Calculated properties

hexagonal Ag$_3$Sb (P$\bar{6}$m2)
functional: LDA
calculated band gap: 0.00 eV
lab value: Ag3Sb (phase not stated): band gap = 0 eV (metallic, no gap)

rhombohedral CoAl (cobalt aluminide) (R$\bar{3}$m), -1% biaxial strain in the (0001) plane
functional: PBEsol
calculated band gap: 0.00 eV
lab value: unstrained CoAl (Pm-3m): band gap = 0 eV (metallic, no gap)

monoclinic SnSSe (Cm), +1.6% biaxial strain in the (001) plane
functional: HSE06@PBE
calculated band gap: 1.30 eV
lab value: SnSSe (alloy, P-3m1): band gap = 1.59 eV (nanostructure, diffuse reflectance)

monoclinic Al$_3$BiO$_6$ (Cm)
functional: HSE06@PBE
calculated band gap: 2.58 eV

tetragonal BiPb$_2$AsO$_6$ (P4/mmm)
functional: HSE06
calculated band gap: 0.00 eV

monoclinic SnAgNaBaSe$_4$ (C2), at 2 GPa
functional: PBEsol0
calculated band gap: 2.19 eV

rhombohedral VCl$_3$ (vanadium(III) chloride) (R$\bar{3}$), at 2 GPa
functional: LDA
calculated band gap: 0.00 eV
lab value: VCl3 (R-3): band gap = 2.08 eV (film, 1 layer, 4.3 K, scanning tunnelling spectroscopy)

cubic hafnia (Fm$\bar{3}$m)
functional: PBE
calculated band gap: 3.82 eV
lab value: HfO2 (phase not stated): band gap = 5.65 eV (indirect)

rhombohedral ScInO$_3$ (R32)
functional: PBEsol
calculated band gap: 2.87 eV

trigonal Zn$_6$SSe$_4$Te (P3m1)
functional: HSE06
calculated band gap: 1.41 eV

monoclinic ZnCd$_2$BeSe$_4$ (Pm), -0.75% biaxial strain in the (100) plane
functional: PBE0@PBE
calculated band gap: 2.50 eV

Cs2Au2Br3Cl3 (Fmm2), -3.6% biaxial strain in the (100) plane
functional: SCAN
calculated band gap: 0.25 eV

tetragonal CuO (cupric oxide) (P4$_2$/mmc), at 6 GPa
functional: PBE+D3(BJ)
calculated band gap: 0.00 eV

cubic LaGeAlTiO$_6$ (F$\bar{4}$3m)
functional: B3LYP
calculated band gap: 4.28 eV

demicheleite-(I) (bismuth sulfoiodide) (Pnma), +3% uniaxial strain along [010], other dimensions held
functional: PBE0@PBE
calculated band gap: 3.03 eV
lab value: unstrained BiSI (Pnma): optical gap = 1.58 eV (light polarised E perpendicular to c)

orthorhombic ZnPbSSe (Pmm2)
functional: PBEsol
calculated band gap: 0.00 eV

monoclinic GeSi$_2$N$_4$ (Cc), +1.6% uniaxial strain along [100]
functional: mBJ
calculated band gap: 4.41 eV

monoclinic FePS$_3$ (iron phosphorus trisulfide) (C2/m), +2.4% biaxial strain in the (001) plane
functional: HSE06
remark: not the ground state
calculated band gap: 2.67 eV

monoclinic AlGa$_2$Sb$_3$ (Pm)
functional: PBEsol
calculated band gap: 0.31 eV

monoclinic Hg$_3$Mg$_3$S$_4$Se$_2$ (Cm)
functional: PBE0@PBE
calculated band gap: 1.75 eV

InSe, sheet, -2% biaxial strain in its plane
functional: HSE06
calculated band gap: 2.55 eV

orthorhombic Ga$_2$NbTi (Pmmm)
functional: PBE
calculated band gap: 0.00 eV

zinc-blende SiGe (F-43m), -2% uniaxial strain along [111]
functional: HSE06
calculated band gap: 0.92 eV
lab value: Si0.5Ge0.5 (alloy, amorphous): optical gap = 1.45 eV (film, hydrogenated a-Si,Ge:H, about 50 at.% Ge, glow discharge, Tauc plot)

rhombohedral Al$_2$GaInS$_6$ (R3)
functional: r2SCAN+rVV10
calculated band gap: 1.85 eV

trigonal Al$_2$NP (P3m1), +1.5% biaxial strain in the (0001) plane
functional: HSE06+D3(BJ)
calculated band gap: 0.34 eV

B8 barium oxide, +1% biaxial strain in the (0001) plane
functional: GW (G0W0@PBEsol)
calculated band gap: 3.64 eV
lab value: unstrained BaO (rocksalt, Fm-3m): band gap = 4.0 eV

KW2O4 (Fd-3m), at 3 GPa
functional: PBEsol
calculated band gap: 0.00 eV

trigonal ZnSn$_5$O$_6$ (P$\bar{3}$m1)
functional: HSE03
calculated band gap: 0.00 eV

orthorhombic MgCd$_3$S$_4$ (Cmmm)
functional: HSE06@PBE
calculated band gap: 1.10 eV

orthorhombic HgPNI$_2$ (Amm2), at 1 GPa
functional: LDA
calculated band gap: 0.81 eV

Ga7AlP3As5 (Pm), +1% biaxial strain in the (001) plane
functional: HSE06@PBE
calculated band gap: 1.65 eV

Ga2AsP (Cm), +2% uniaxial strain along [001], other dimensions held
functional: HSE06@PBE
calculated band gap: 1.74 eV
lab value: unstrained GaP0.5As0.5 (alloy, F-43m): band gap = 2.05 eV